MoN2Ti (C2/m), Mo-site vanadium (site 3 of 3), 1 in 8 by PBEsol → a-axis length 9.799 Å, cell length b 5.654 Å, length of lattice vector c 5.504 Å, mean dopant-site bond length (CN = 6) 2.086 Å, per-atom volume change ΔV/V0 -0.789 %
ordered W0.5Mo0.5S1.5Se0.5 (Cm) by PBE+D3(BJ) → a-axis length 12.38 Å, cell length b 3.189 Å, length of lattice vector c 5.515 Å, crystal density 7.018 g/cm3, mean nearest-neighbor separation 2.421 Å, interaxial angle β in the conventional cell 98.55 degrees
cubic cobalt diselenide by PBE → a-axis length 5.840 Å [expt.: a = 5.859 Å (diffraction)]
InAlSTe2, sheet by PBE → a-axis length 3.928 Å, thickness d from the bottommost to the topmost atom 6.706 Å
B5CLa (P4mm) by PBE → a-axis length 4.165 Å, length of lattice vector c 3.953 Å
ordered In0.75Ga0.25N (Cm) by PBE → a-axis length 12.82 Å, cell length b 3.485 Å, length of lattice vector c 6.052 Å, crystal density 6.536 g/cm3, mean nearest-neighbor separation 2.074 Å, interaxial angle β in the conventional cell 117.9 degrees
ordered In0.25Ga0.25Al0.5N (P-42m), under +1% of biaxial strain in the (001) plane by PBEsol → a-axis length 4.607 Å, length of lattice vector c 4.492 Å
AuPdSn2 (P-3m1) by PBE → a-axis length 4.228 Å, length of lattice vector c 5.693 Å, crystal density 10.19 g/cm3, mean nearest-neighbor separation 2.798 Å, minimum atomic pair distance r_min 2.782 Å
ordered Ge0.1875Si0.8125 (Pm) by PBE → a-axis length 6.765 Å, cell length b 3.909 Å, length of lattice vector c 12.95 Å
B20 CoSi (P213), Al substituting for Si, 1 in 16 by PBEsol → a-axis length 4.396 Å, mean dopant-site bond length (CN = 13) 2.544 Å, per-atom volume change ΔV/V0 0.667 %
HfZrO4 (Cmmm), In substituting for Zr, 1 in 4 by PBEsol → a-axis length 6.867 Å, cell length b 6.867 Å, length of lattice vector c 3.224 Å, mean dopant-site bond length (CN = 6) 2.161 Å, per-atom volume change ΔV/V0 1.067 %
ordered Sn0.9Si0.1 (R3m), Al_Sn defect (site 1 of 9), 3.7% Al by PBEsol → a-axis length 4.519 Å, length of lattice vector c 55.75 Å, mean dopant-site bond length (CN = 4) 2.620 Å, per-atom volume change ΔV/V0 -1.285 %
LaAgZnAs2 (P3m1) by PBEsol → a-axis length 4.290 Å, length of lattice vector c 6.898 Å
CdPbSSe (R3m) by PBEsol → a-axis length 4.067 Å, length of lattice vector c 19.89 Å
GeSi11 (P-4m2), Al_Si defect (site 3 of 6), 9.09% Al by PBE → a-axis length 3.879 Å, length of lattice vector c 16.86 Å, mean dopant-site bond length (CN = 4) 2.493 Å, per-atom volume change ΔV/V0 2.260 %
beta-germanium nitride, Sb_Ge defect, 1 in 12 by PBE → a-axis length 8.236 Å, length of lattice vector c 3.172 Å, mean dopant-site bond length (CN = 4) 2.035 Å, per-atom volume change ΔV/V0 3.374 %
Ge (germanium), B_Ge defect, 1 in 54 by PBE → a-axis length 5.717 Å, mean dopant-site bond length (CN = 4) 2.178 Å, per-atom volume change ΔV/V0 -2.412 %
NiCu2, (111) film, about 13 Å thick by PBE → a-axis length 3.889 Å, mean nearest-neighbor separation 2.350 Å, thickness d from the bottommost to the topmost atom 10.49 Å
Ti3Se4Te2 (P-3m1), As substituting for Te, 1 in 8 by PBE+D3(BJ) → a-axis length 3.526 Å, length of lattice vector c 18.15 Å, mean dopant-site bond length (CN = 3) 2.528 Å, per-atom volume change ΔV/V0 -1.142 %
BiSbTe3 (C2/m) by PBE+D3(BJ) → a-axis length 20.21 Å, cell length b 4.327 Å, length of lattice vector c 7.506 Å, crystal density 7.277 g/cm3, mean nearest-neighbor separation 3.044 Å, interaxial angle β in the conventional cell 97.09 degrees
Fe2MnNi5Pd4 (Pmm2) by PBEsol → a-axis length 3.633 Å, cell length b 3.671 Å, length of lattice vector c 11.05 Å
Al3As2Sb (P3m1) by PBE → a-axis length 4.159 Å, length of lattice vector c 20.58 Å
ordered In0.75Ga0.25Se (I-42m) by PBEsol → a-axis length 7.915 Å, length of lattice vector c 6.524 Å, crystal density 5.932 g/cm3, mean nearest-neighbor separation 2.671 Å, average nearest-neighbor distance around Ga (CN = 4) 2.446 Å
rock salt zirconium nitride (Fm-3m) by PBEsol → a-axis length 4.552 Å, crystal density 7.412 g/cm3, mean nearest-neighbor separation 2.276 Å, minimum atomic pair distance r_min 2.276 Å [expt.: a = 4.61 Å (rock salt), density 7.3 g/cm³ (B1, X-ray)]